Crystal  Space group  System  Theory  Remark  Result  observed
SnZrS₄  P2₁, monoclinic  -  PET-OMAD-S (machine-learned potential)  -  volume 21.4 Å³/atom  -
RbErO2  R-3m  (11-20) surface, 5.2 Å film  r²SCAN  -  magnetic moment 0.75 μB/atom  -
Mg2VBr6  C2/m  -  TASK  -  magnetic moment 0.33 μB/atom  -
Y5Ir3  Cc  neutral Ir vacancy (10-fold site), 32-atom cell, Y-rich  r²SCAN  -  formation energy 0.54 eV  -
Sn₂VTi₅O₂  Amm2, orthorhombic  -  GGA-PBEsol  -  volume 14.4 Å³/atom  -
Fe₆MgGe₆  P6/mmm, hexagonal  -  r²SCAN  doubtful  volume 13.9 Å³/atom  volume 13.76 Å³/atom (diffraction)
Zn₂Ge₂TeSe  Pm, monoclinic  -  HSE  -  calculated band gap 0.00 eV  -
TiZrGeSi₃  C222₁, orthorhombic  neutral zirconium-on-germanium antisite defect (Zr_Ge), 36-atom host supercell, chemical potentials taken from the elemental phases  BLYP  doubtful: it includes the strain energy of another functional's geometry  formation energy 0.77 eV  -